Calculated properties

We ran GGA-PBEsol on a thin film exposing the (11-20) face of Cs3Rb3Bi2 (~10 Å thick, outermost Cs replaced by Na) and found that its electron work function is 2.17 eV.

When antimony replacing silicon (SbSi) in tetragonal SrCu2SiS4 (space group I-42m, #121) (substitution level 1/4) is calculated with PET-MAD-S 1.6 (machine-learned potential), the energy of substitution is 3.25 eV.

When a neutral yttrium-site vacancy (VY) in hexagonal Mg3Y3Au2Ga (space group P-62m, #189) (supercell size: 27 atoms, reference: pure elements) is calculated with PET-OMAD-S (machine-learned potential), the formation enthalpy is 2.54 eV.

When a neutral barium-site vacancy (VBa) in rhombohedral BaCu2In (space group R-3m, #166) (supercell size: 32 atoms) is calculated with HSE, the DOS within ~0.4 eV of EF is 0.462 states/eV per atom.

When a thin film exposing the (100) face of Rh3Sn4 (~12 Å thick, outermost Rh replaced by Cu) is calculated with GGA-PBEsol, the calculated E_gap is 0.00 eV.

When orthorhombic V4Ni2Pd (space group Cmmm, #65) is calculated with HSE, the volume per atom is 12.6 Å^3/atom.

We ran GGA-PBEsol on antimony replacing sulfur (SbS) (site 3 of 6) in monoclinic Hg2Zn2S3Te (space group Pm, #6) (substitution level 1/12) (remark: doubtful) and found that its energy of substitution is 1.34 eV.

We ran r²SCAN on the (110) tetragonal PtAgCu2 surface (space group P4/mmm, #123) (5.9 Å thick layer) and found that its ⟨dNN⟩ is 2.593 Å, its separation of the film's two opposite outermost atomic planes is 4.144 Å and its shortest interatomic distance d_min is 2.546 Å.

When As substituting for P (next to 4 Al) in GaAl5N4P2 (space group P3m1) (1 in 8) is calculated with r2SCAN0, the calculated width of the largest electronic gap close to EF is 0.735 eV and the calculated energy gap between occupied and unoccupied states is 0.735 eV.

We ran HSE on tetragonal LaScPd2 (space group P4/mmm, #123) and found that its calculated E_gap is 0.00 eV.

When the (10-11) surface of RuCu2Al6 (space group P-3m1) (9.9 Å film) is calculated with PET-MAD-S 1.6 (machine-learned potential), the E_surf is 1.60 J/m2.

We ran PET-MAD-S 1.6 (machine-learned potential) on the (11-20) surface of CaTaN2 (space group R-3m) (9.4 Å film) and found that its E_surf is 1.95 J/m2.

We ran GGA-PBEsol on orthorhombic Sr6SnGeO2 (space group Imm2, #44) and found that its ΔE_mix vs. Imma Sr3GeO and Imma Sr3SnO is 6.842 meV/atom and its maximum zone-centre vibrational frequency of the computational cell is 334.8 cm-1.

When P substituting for C (site 1 of 2) in Ti4C3Sb (space group P63/mmc) (5.56% P) is calculated with GGA-PBEsol, the DOS within ~0.4 eV of EF is 0.431 states/eV per atom.

We ran SOGGA on a neutral Al-on-Ga antisite in In2GaAlN4 (space group P-42m) (32-atom cell, from the pure elements) and found that its formation enthalpy is -1.58 eV.

When a neutral copper-site vacancy (VCu) in hexagonal CaPt3Cu2 (space group P6/mmm, #191) (supercell size: 36 atoms) is calculated with r2SCAN+D3(BJ), the DOS within ~0.4 eV of EF is 0.550 states/eV per atom.

When silicon replacing gallium (SiGa) (site 1 of 5) in trigonal InGa5PSb5 (space group P3m1, #156) (substitution level 1/20) is calculated with HSE, the calculated energy gap between occupied and unoccupied states is 0.000 eV.

We ran LDA+U on the (10-10) trigonal Ba2NiF6 surface (space group P-3m1, #164) (9.9 Å thick layer) and found that its net magnetic moment μ is 0.22 μ_B/atom.

We ran HSE on trigonal InAl3As4 (space group P3m1, #156) and found that its calculated E_gap is 1.92 eV.

When the (100) monoclinic CaMnF6 surface (space group C2/m, #12) (7.8 Å thick layer) is calculated with PBEsol+DMFT, the largest persistent d-electron local moment in the paramagnet is 2.941 μ_B and the largest instantaneous d-shell magnetic moment is 3.091 μ_B.

When orthorhombic Ga2Al2P3As (space group Cmm2, #35) is calculated with r²SCAN, the lattice parameter a is 7.804 Å, the b is 7.805 Å and the c is 5.513 Å.

We ran r²SCAN on rhombohedral Mn3WO6 (space group R-3, #148) (remark: not the ground state) and found that its lattice parameter a is 8.870 Å and its c is 10.44 Å. In the lab, it shows a = 8.893, c = 10.478 Å (diffraction).

When the (010) monoclinic Co2Pt2NiAl surface (space group C2/m, #12) (7.4 Å thick layer) is calculated with r²SCAN, the DOS within ~0.2 eV of EF is 0.699 states/eV per atom, the DOS spin polarization near EF is -50.31 % and the maximum local spin moment is 2.084 μ_B.

We ran GFN1-xTB (tight binding) on orthorhombic CuAgZnBr4 (space group P222, #16) (remark: doubtful: it relaxed to a cell whose proportions differ from the given one's by over 8%) and found that its effective mass of electrons is 0.63 m_e.

We ran r²SCAN on a neutral Mg vacancy (8-fold site) in Mg3Pd4Al2 (space group P-3m1) (36-atom cell) and found that its average nearest-neighbor outward relaxation at the defect site is -0.078 Å and its maximum host-atom displacement is 0.132 Å.

When a neutral sulfur-site vacancy (VS) (site 2 of 4) in monoclinic WMo2S6 (space group Cm, #8) (supercell size: 36 atoms) is calculated with GFN1-xTB (tight binding) (remark: doubtful: it relaxed to a cell whose proportions differ from the given one's by over 8%), the calculated width of the largest electronic gap close to EF is 0.774 eV and the calculated energy gap between occupied and unoccupied states is 0.774 eV.

When the (11-20) surface of MgLuAlO4 (space group R3m) (8.4 Å film) is calculated with r²SCAN, the E_surf is 1.29 J/m2.

We ran HSE on aluminum replacing silicon (AlSi) in tetragonal hafnium silicate (HfSiO4) (space group I41/amd, #141) (16.7% Al-doped) and found that its calculated width of the largest electronic gap close to EF is 6.506 eV, its calculated energy gap between occupied and unoccupied states is 0.414 eV, its net magnetic moment of the simulation cell (spin only) is 0.998 μ_B and its maximum local spin moment is 0.178 μ_B. In the lab, undoped HfSiO4 (amorphous) shows a band gap of 6.0 eV.

We ran HSE on the (0001) hexagonal BaMo3Te3 surface (space group P63/m, #176) (9.1 Å thick layer) and found that its DOS within ~0.2 eV of EF is 0.364 states/eV per atom.

We ran PET-OMat-S (machine-learned potential) on a neutral As vacancy (site 3 of 3) in Al7P3As3Sb (space group Imm2) (28-atom cell, from the pure elements) and found that its formation enthalpy is 3.61 eV.

When Mg2Cd2Te3Se (space group C2) is calculated with GGA-PBEsol, the effective mass of electrons is 0.13 m_e.

When a neutral Bi vacancy in Bi3Se3O (space group P63/m) (28-atom cell, from the pure elements) is calculated with GGA-PBEsol (remark: doubtful), the formation enthalpy is 0.23 eV.